Computed values

rock-salt tin monoselenide | CHGNet 0.3.0 (machine-learned potential) | average volume per atom 27.8 Å³/atom [measured: volume = 27.27 Å³/atom (diffraction)]
Li2TiSiO5 in P4/nmm | DFT (PBE) | calculated smallest direct gap 3.749 eV